Computed values

Crystal & Symmetry & Case & expt. & Theory & Average volume per atom [A^3/atom] \\
\hline
ordered Sn$_{0.25}$Si$_{0.75}$ & Pmn2$_1$ & - & - & GFN1-xTB (tight binding) & 24 \\
NbIrNiZn & I-4m2 & - & - & LDA & 13 \\
Mg$_3$Rh$_4$Ti & P4/mmm & - & - & r²SCAN+rVV10 & 14 \\
AsInLi$_2$S$_4$ & I-42m & - & - & PET-MAD-S 1.6 (machine-learned potential) & 22 \\
MoZr & P4/nmm & - & - & HSE03 & 19 \\
1T-HfSe$_2$ & - & +0.75% (0001) biaxial strain & - & rev-vdW-DF2 & 25 \\
AsCuK$_2$ & Cmcm & - & - & HSE06 & 28 \\
IrO2 & P42/mnm & -1% uniaxial strain along [100] & unstrained IrO2 (P42/mnm): volume 10.68 Å³/atom (diffraction) & OFR2 & 11 \\
Mg3NSb & Pm-3m & - & - & LDA & 16 \\
Nb$_5$W & C2/m & - & - & LDA & 17 \\
Ba$_2$N$_2$Te & C2/m & - & - & HSE06 & 28 \\
AuCu$_3$ & R-3m & - & AuCu3 (Pm-3m): volume 13.08 Å³/atom (diffraction) & PBEsol & 13 \\
Sr2Cu2SSeF2 & P4mm & - & - & PBEsol & 17 \\
scheelite-type O$_4$ScV & - & - & O4ScV (I41/amd): volume 11.72 Å³/atom (diffraction) & r²SCAN+D3(BJ) & 10 \\
ordered Mg$_{0.75}$Cd$_{0.25}$O & Pmmm & - & - & PBEsol & 10 \\
In2Al3As2Sb3 & R3m & - & - & LDA & 28 \\
CeFeGe3 & I4mm & - & - & HSE06 & 18 \\
NbO$_3$Rb & R3m & - & NbO3Rb (P-1): volume 17.24 Å³/atom (diffraction) & r2SCAN & 14 \\
LuCoPO & P4/nmm & +0.75% biaxial strain in the (001) plane & - & HSE06 & 14 \\
GeHf$_2$O$_8$Si & I-4m2 & - & - & r2SCAN & 11 \\
SiTa & Cmcm & - & - & optB88-vdW & 16 \\
ordered Cd$_{0.5}$Hg$_{0.5}$S & R3m & - & - & r2SCAN & 26 \\
GeSiC2 & P-6m2 & +0.5% uniaxial strain along [1-100] & - & rev-vdW-DF2 & 15 \\
GaRhV & I4mm & - & - & HSE03 & 13 \\
V2C & R-3m & - & V2C (Pbcn): volume 10.99 Å³/atom (diffraction) & LDA & 11 \\
ordered InP$_{0.75}$Sb$_{0.25}$ & Amm2 & -0.75% (100) biaxial strain & - & GFN1-xTB (tight binding) & 28 \\
LaSiTa & P4/nmm & - & - & LAK & 24 \\
Au$_2$CaSiTe$_4$ & I-42m & - & - & LDA+U & 31 \\
CsBeAs & P4/nmm & - & - & vdW-DF3-opt1 & 24 \\
Ga$_3$Ir$_3$Li$_2$MgNi$_3$ & Imm2 & - & - & PBEsol & 12 \\
Al$_3$Hf$_2$Ta$_2$ & P6/mmm & - & - & HSE06 & 18 \\
Cu6TaVTe8 & P-4m2 & - & - & HSE06 & 27 \\